Simulation summary

Formula, Symmetry, Theory, Enthalpy of formation [eV atom⁻¹], lab value
MoSbAs, C2/m, r²SCAN, -0.1, -
ReTaSi3, #129, r²SCAN, -0.3, -
CoThGe3, #107, r²SCAN, -0.5, -
HfNF, #57, r²SCAN, -2.8, -
Ba2MgSi2O7, P-421m, r²SCAN, -3.2, -
Ga2Rh2La, #129, r²SCAN, -0.9, -
zinc-blende InP, F-43m, r2SCAN+rVV10, -0.4, "formation enthalpy -70.2 kJ/mol (298 K, tin solution calorimetry)"
AlMoB MAB phase, #63, GGA-PBE, -0.5, "formation enthalpy -132 kJ/mol (layered orthorhombic AlMoB, ceramic, 298 K, thermal analysis and calorimetry with literature data for MoB and Al)"
Pt3Ga2Al2, R-3m, r²SCAN, -0.8, -
ScTlSe2, #164, r2SCAN+rVV10, -1.4, -
AlSi34BC34N2, #156, r²SCAN, -0.3, -
GaRuY2, #123, r2SCAN+rVV10, -0.5, -
KNaMg2H6, Fm-3m, r²SCAN, -0.3, -
AlLuI4, #13, r²SCAN, -1.0, -
NbZrGe, #62, r²SCAN, -0.8, -
Rh2Mo4Ba3P6, #139, GGA-PBE, -0.8, -